DFT results

[DFT (PBEsol)] body-centered tetragonal indium, shear strain of +1.5% between the [001] and [100] directions (remark: doubtful: the k-mesh, or the interpolation on it, may be too coarse): intraband plasma frequency ωp (isotropic average) = 10.78 eV, ⟨ρλ⟩ (orientational average) = 6.933 10⁻¹⁶ Ω m² [experiment: unstrained In (I4/mmm): plasma energy = 10.9 eV (unrestricted Drude plus two-Lorentz fit)]
[DFT (r2SCAN)] rhombohedral Sb [R-3m], +2% biaxial strain in the (0001) plane, other dimensions held: intraband plasma frequency ωp (isotropic average) = 2.411 eV, basal-plane Drude plasma energy ħω_p = 2.749 eV, bare c-axis plasma frequency ωp,c = 1.522 eV, ⟨ρλ⟩ (orientational average) = 85.50 10⁻¹⁶ Ω m², ρ0λ within the basal plane = 67.40 10⁻¹⁶ Ω m², ρλ product along [001] = 184.7 10⁻¹⁶ Ω m²